Calculated properties

| Crystal | Space group | System | Method | Remark | Result | measured |
|---|---|---|---|---|---|---|
| monoclinic Bi₂CaMn₂ | P2₁/m | - | HSE06 | not the ground state | cell volume per atom 28.0 Å^3/atom | - |
| tetragonal HfSiTa | P4/nmm | - | PBEsol | - | cell volume per atom 17.4 Å^3/atom | - |
| tetragonal Ir₄Ni₅ | I4/mmm | - | r2SCAN-L | - | D(E) averaged from about 0.4 eV below to about 0.4 eV above EF 1.478 states/eV per atom | - |
| chalcopyrite CuBSe2 | I-42d | I substituting for Se, 1 in 16 | PBEsol | - | energy of substitution 2.20 eV | - |
| tetragonal Pd₈Ti (001) surface | I4/mmm | 7.7 Å film | PBEsol | - | work function φ 4.94 eV | - |
| hexagonal CuPSr | P6̄m2 | - | HSE06 | - | D(E) averaged from about 0.4 eV below to about 0.4 eV above EF 0.091 states/eV per atom | - |
| rhombohedral Mo₂Ti₃ (0001) surface | R3̄m | 4.6 Å film | HSE06 | - | theoretical energy band gap 0.00 eV | - |
| PtAg7 | Fm-3m | neutral Pt vacancy, 32-atom cell | r2SCAN+SOC | - | D(E) averaged from about 0.4 eV below to about 0.4 eV above EF 0.270 states/eV per atom | - |
| scheelite-type scandium vanadate | I4₁/a | Pt replacing vanadium (Pt_V), 1 in 4 | HISS | doubtful | theoretical largest energy gap near the Fermi level 1.945 eV | undoped ScVO4 (I41/amd): optical gap = 3.49 eV (77 K, lowest band of the luminescence excitation spectrum) |
| BaCaAu10 | Pmmm | - | LDA | - | D(E) averaged from about 0.4 eV below to about 0.4 eV above EF 0.365 states/eV per atom | - |
| orthorhombic PbS₂Ta | Cmcm | - | r2SCAN | - | unit cell dimension a 3.365 Å; b 5.816 Å; c 17.91 Å; crystallographic density Dx 8.572 g/cm³; mean nearest-neighbor separation 2.590 Å; average nearest-neighbor distance around S (CN = 3) 2.476 Å | - |
| Hf3Zr3AuSb2 | P-62m | (10-10) surface, 13.3 Å film | HSE06 | - | work function φ 4.06 eV | - |
| rock-salt InAs | Fm-3m | (110) surface, 4.0 Å film | vdW-DF-cx | - | D(E) averaged from about 0.2 eV below to about 0.2 eV above EF 0.365 states/eV per atom | - |
| Pt3BSi8P6 | P1 | middle pair | HSE06 | - | theoretical largest energy gap near the Fermi level 0.343 eV; theoretical energy gap between occupied and unoccupied states 0.302 eV | - |
| NbO₄Rh | - | (001) thin film, about 13 Å thick (on the ordered crystal's own axes), with S for the outermost O | HSE06 | - | theoretical energy band gap 1.07 eV | - |
| trigonal Al₂Mg₃Pd₄ | P3̄m1 | neutral antisite Al on the Pd sublattice (Al_Pd) (8-fold site), 36-atom cell | HSE06 | - | D(E) averaged from about 0.4 eV below to about 0.4 eV above EF 0.261 states/eV per atom | - |